Simulation summary

We ran DFT-r2SCAN on a neutral P vacancy in KNa2Cu3P2 (space group R-3m) (32-atom cell, from the pure elements) and found that its E_f is 3.37 eV. When the (11-20) surface of CoAl5 (space group P-3m1) (8.4 Å film) is calculated with DFT-r2SCAN (remark: doubtful), the DOS within ~0.2 eV of EF is 0.468 states/eV per atom. When Bi_Se in WSSe (space group #187) (12.5% Bi) is calculated with HSE12 (remark: doubtful: the k-mesh, or the interpolation on it, may be too coarse), the theoretical largest gap near EF is 0.474 eV. Measurements on WSSe (P3m1) find an optical gap of 1.89 eV (film, 1 layer, 4 K, reflectance contrast and photoluminescence). We ran SevenNet-0 (machine-learned potential) on Sc₆PtSe₂ (space group #189) and found that its elastic modulus C44 is 31.59 GPa, its Hill-averaged Poisson ratio is 0.363, its polycrystalline longitudinal elastic wave velocity vl is 4.811 km s⁻¹, its aggregate shear-wave velocity VS is 2.229 km s⁻¹ and its elastic Debye temperature θD is 274.5 K.